Simulation summary

CsGeI2Br (space group C2, #5) by DFT (LDA) (remark: doubtful: it includes the strain energy of another functional's geometry) -> total energy with respect to the Pmmm-ordered phase 9.115 meV atom⁻¹
ordered In0.25Al0.75P (space group R3m, #160), +1.5% biaxial strain in the (10-10) plane by DFT-PBE -> electron effective mass m* 0.36 m_0
ordered Hf0.5Ti0.5GeO4 (space group C222, #21) by DFT-PBEsol -> calculated Eg (direct) 2.980 eV
InBP2 (space group R3m) by DFT-PBEsol -> lattice parameter a 3.629 Å, unit-cell parameter c 18.80 Å, D_calc 4.359 g/cm^3, average nearest-neighbour interatomic distance 2.118 Å, distance from phosphorus to the closest atom in its first coordination shell 1.934 Å, distance from P to its farthest first-shell neighbor 2.176 Å
zinc-blende GaAs, +4.5% uniaxial strain along [110] by DFT-PBE (remark: without LO-TO splitting) -> top zone-centre optical mode 251 cm-1; vs experiment: unstrained GaAs (F-43m): highest zone-centre phonon 267.5 cm⁻¹ (zone-centre TO phonon)
LaZn5 (space group P6/mmm, #191) by DFT-PBEsol -> lattice parameter a 5.366 Å, unit-cell parameter c 4.192 Å, D_calc 7.400 g/cm^3, average nearest-neighbour interatomic distance 2.688 Å; vs experiment: a = 5.416, c = 4.217 Å (D2d)
ordered CsBr0.5I0.5 (space group P4/mmm, #123) by PET-MAD-S 1.6+D3(BJ) (machine-learned potential) -> bulk elastic modulus 14 GPa
SnGeTe2 (space group Cm) by B3PW91 -> calculated band gap Eg 0.94 eV
V2FeAu (space group P4/mmm, #123), at 8 GPa by DFT-PBEsol -> lattice parameter a 3.092 Å, unit-cell parameter c 5.390 Å, D_calc 11.43 g/cm^3, average nearest-neighbour interatomic distance 2.416 Å, distance from iron to the closest atom in its first coordination shell 2.460 Å, distance from Fe to its farthest first-shell neighbor 2.695 Å
ScBiGa2O6 (space group R3, #146) by BLYP -> electron effective mass m* 0.79 m_0
ordered W0.5Mo0.5S2 (space group P-6m2, #187) by DFT (LDA) -> shear modulus (VRH average) 47.52 GPa, isotropic Young's modulus in the Voigt–Reuss–Hill (VRH) scheme 113.9 GPa, elastic stiffness c11 254.7 GPa, elastic stiffness c12 58.61 GPa, elastic stiffness c13 11.52 GPa
Hf3GeO8 (space group P-43m, #215) by DFT-PBE -> electron effective mass m* 1.45 m_0
rutile (TiO2), -1% uniaxial strain along [100] by PET-OMat-S (machine-learned potential) -> volume per atom 10.7 Å³ per atom; vs experiment: unstrained TiO2 (P42/mnm): volume 10.39 Å³/atom (diffraction)
AgInTe2 (space group P-4m2, #115) by PET-OMat-S (machine-learned potential) -> formation energy -0.29 eV per atom; vs experiment: AgInTe2 (I-42d): formation enthalpy -115.1 kJ/mol (powder, 298 K, solid-state EMF at 420-489 K)
ordered Zr0.75Hf0.25O2 (space group I-42m, #121) by DFT-PBEsol -> formation energy -3.57 eV per atom
YAl2N3 (space group P3m1, #156) by MACE-MPA-0 (machine-learned potential) -> volume per atom 13.1 Å³ per atom
Hf3VSe8, nanosheet, -0.8% biaxial strain in its plane by DFT-PBEsol (remark: doubtful) -> E_vac − EF 5.21 eV
Sr2TiPbO6 (space group P4/mmm, #123) by DFT (r2SCAN) (remark: doubtful) -> hole effective mass (harmonic mean over directions) 0.530 m_0
BaCuZrO4 (space group I4mm, #107), at 8 GPa by DFT-PBEsol (remark: doubtful) -> density of states N(E) averaged over approximately EF ± 0.2 eV 0.098 states/eV per atom
Ge2BiSbTe5 (space group R3m), at 1.5 GPa by rev-vdW-DF2 -> volume per atom 30.0 Å³ per atom
zinc-blende ZrC (space group F-43m, #216) by PET-MAD-S 1.6 (machine-learned potential) -> shear modulus (VRH average) 49.65 GPa, isotropic Young's modulus in the Voigt–Reuss–Hill (VRH) scheme 134.3 GPa, elastic stiffness c11 194.4 GPa, elastic stiffness c12 130.2 GPa, elastic stiffness c44 66.56 GPa; vs experiment: ZrC (Fm-3m): shear modulus 172 GPa (single crystal, 298 K, carbon-deficient, C/Zr 0.89-0.94), Young's modulus 407 GPa (single crystal)
WVO4 (space group Cmmm, #65), -1% uniaxial strain along [100] by DFT-PBEsol -> lattice parameter a 6.561 Å, b 6.784 Å, unit-cell parameter c 2.791 Å, D_calc 7.989 g/cm^3, average nearest-neighbour interatomic distance 1.935 Å, distance from vanadium to the closest atom in its first coordination shell 1.943 Å
CuPdNiGa (space group F-43m) by r²SCAN+rVV10 -> density of states N(E) averaged over approximately EF ± 0.2 eV 0.528 states/eV per atom, Fermi velocity averaged over the Fermi surface 5.670 10⁵ m/s
TiNbRu4 (space group F-43m, #216) by MACE-MPA-0 (machine-learned potential) -> shear modulus (VRH average) 46.26 GPa, isotropic Young's modulus in the Voigt–Reuss–Hill (VRH) scheme 130.1 GPa, elastic stiffness c11 268.2 GPa, elastic stiffness c12 211.2 GPa, elastic stiffness c44 63.95 GPa